First-principles data

Compound	Space group	Case	measured	Functional	Remark	Result
half-Heusler HfPtPb	-	(110)-oriented surface, 11.3 Å thick layer	-	r²SCAN	-	work function 4.20 eV
MgMo2Si2	P4/mbm	neutral Mo vacancy, 30-atom cell, from the pure elements	-	PBEsol	-	defect formation energy 1.95 eV
Ca2PbBr6	P-31m	(10-10) surface, 6.3 Å film	-	HSE06	-	electron affinity 2.42 eV
WMoS2Se2	Pmn21	Sc substituting for W, 1 in 4	-	r²SCAN	doubtful: the moment doesn't fit the electron count, so bands are partly filled on this k-mesh	net spin moment of the cell 2.068 μB; largest spin moment on one atom 0.338 μB
MgFe6P4	No. 187	Zn at the Fe position (11-fold site), doped with 16.7% zinc	-	WC	-	density of states within about 0.4 eV of the Fermi level 0.748 states/eV per atom; spin polarisation near the Fermi level -22.11 %; net spin moment of the cell 1.642 μB; largest spin moment on one atom 0.582 μB
Hf4C2AsS	P-6m2	-	-	HSE06	-	density of states within about 0.4 eV of the Fermi level 0.279 states/eV per atom
SrRu2SiP	No. 107	(100)-oriented surface, 6.2 Å thick layer	-	PET-MAD-S 1.6 (machine-learned potential)	-	surface energy 1.82 J/m2
AgCuIn4	No. 69	Zn at the Cu position, 1 in every 4 substituted	-	vdW-DF	doubtful: the average over energy may be far from the value at the Fermi level itself, and can even change the other way	density of states within about 0.4 eV of the Fermi level 0.357 states/eV per atom
A15 Nb3Al	No. 223	-	-	LAK	-	volume 18.1 Å³/atom
Ti4Si2CN	No. 164	Ge at the Si position, 1 in every 8 substituted	-	r²SCAN	-	lattice constant a 3.017 Å; lattice constant c 12.80 Å; mean distance from the doped site to its 12 nearest neighbours 2.854 Å; change in volume per atom 0.484 %
BaCu2O2	I41/amd	-	a = 5.722, c = 10.064 Å (diffraction)	HSE06	doubtful: two programs disagree under PBEsol	lattice constant c 10.07 Å
ZrAg2	No. 139	(100)-oriented surface, 3.5 Å thick layer	-	PBEsol	-	density of states within about 0.2 eV of the Fermi level 0.715 states/eV per atom
TaMoTe4	-	Bi at the Te position (site 2 of 4) in a sheet, 1 in every 24 substituted	-	LDA	-	work function 4.99 eV
Si2C3	Cm	-	-	HSE06	-	computed band gap 1.59 eV
Pb4SnSeTe4	No. 166	-	-	SOGGA	doubtful	hole mass (harmonic mean over directions) 0.121 m_e
ordered PtSe0.125S0.875	No. 1	-	-	HSE06	-	energy of mixing from PtS and PtSe in the P42/m structure 6.612 meV/atom